Calculated properties

With r2SCAN meta-GGA, we obtain for LaCu₂Zn₃ [P6/mmm] an enthalpy of formation of -0.31 eV/atom.

Calculations on Na₃Cr₂H₉ [R3m] with r2SCAN meta-GGA yield an atomic volume of 11.0 Å3/atom.

Calculations on ZrF4 [P21/c] with HSE06 hybrid DFT yield a calculated direct gap E_g^dir of 7.88 eV.

Calculations on Ca2Ag6Zn11 [R-3m] with r2SCAN meta-GGA yield an atomic volume of 17.0 Å3/atom.

Calculations on MnSO4 [Cmcm] with r2SCAN+U yield a largest atomic magnetic moment of 4.25 μ_B, a saturation magnetization of 0.00 T and an energy advantage of parallel spin alignment over the best alternative arrangement of -4 meV per magnetic atom. In the lab, it shows an ordered moment of 4.8 μB (orthorhombic, for Mn, 4.2 K).

With r2SCAN+U+rVV10, we obtain for chromium oxybromide (CrOBr) [Pmmn] an enthalpy of formation of -1.71 eV/atom.

Calculations on K₃Cu₃P₂ [R3̄m] with r2SCAN meta-GGA yield a density of 3.32 g/cm³, a decomposition energy (negative if stable) of -48 meV atom⁻¹ and a cohesive energy of 3.04 eV/atom.

With r2SCAN0, we obtain for LiMgF₃ [R3̄c] a calculated bandgap energy of 11.24 eV.

With an optimally tuned hybrid with spin-orbit coupling, we obtain for CsKAu₂S₄ [P4/mnc] a calculated bandgap energy of 2.44 eV.

Calculations on LiLaCdAs₂ [P3m1] with r2SCAN meta-GGA yield an atomic volume of 24.1 Å3/atom.

With r2SCAN meta-GGA, we obtain for Ba₂AuUO₆ [I4/m] an atomic volume of 16.3 Å3/atom.

Calculations on bis(hydrazine)manganese(II) chloride (MnN₄H₈Cl₂) [C2/m] with r2SCAN+rVV10 yield a largest atomic magnetic moment of 4.26 μ_B, a saturation magnetization of 0.00 T and an energy advantage of parallel spin alignment over the best alternative arrangement of -1 meV per magnetic atom.

With r2SCAN meta-GGA, we obtain for CsZnMnF₆ [Imma] a density of 4.33 g/cm³, a decomposition energy (negative if stable) of -2 meV atom⁻¹ and a cohesive energy of 4.05 eV/atom.

Calculations on RbSmS₂ [R3̄m] with r2SCAN+rVV10 yield an enthalpy of formation of -2.15 eV/atom.

Calculations on hafnium nickel tin (HfNiSn) [P6₃mc] (NM calculation) with r2SCAN meta-GGA yield a bulk elastic modulus of 127 GPa.

Calculations on Sr₂Mn₂BiAs₃ [Imm2] with r2SCAN meta-GGA yield a magnetic moment per atom of 0.00 μ_B/atom.

Calculations on RbTl2SbF6 [Cm] with r2SCAN+rVV10 yield an enthalpy of formation of -2.38 eV/atom.

Calculations on Li5Ni3O8 [C2/m] with r2SCAN meta-GGA yield a density of 4.41 g/cm³, a decomposition energy (negative if stable) of 29 meV atom⁻¹ and a cohesive energy of 4.40 eV/atom.

Calculations on VFe2B2 [Pmma] with r2SCAN meta-GGA yield an enthalpy of formation of -0.48 eV/atom.

Calculations on Ti₃Fe₂BeGe₃ [Pmmn] with r2SCAN+rVV10 yield a density of 6.38 g/cm³, a cohesive energy of 5.01 eV/atom and a DOS(E_F) of 0.48 per eV per atom.

With r2SCAN meta-GGA, we obtain for europium orthosilicate (Eu₂SiO₄) [C2/m] an atomic volume of 13.8 Å3/atom. Experiment gives Eu2SiO4 (Pnma) a volume of 14.10 Å³/atom (diffraction).

Calculations on CoGaS₃ [Cmc2₁] with r2SCAN+rVV10 yield an atomic volume of 17.4 Å3/atom.

With r2SCAN+rVV10, we obtain for K₃Mo₁₀O₃₀ [C2/m] an atomic volume of 13.8 Å3/atom. Experimentally, it has a volume of 14.08 Å³/atom (diffraction).

With r2SCAN meta-GGA, we obtain for Y2V2O3Se2 [I4/mmm] an atomic volume of 15.8 Å3/atom.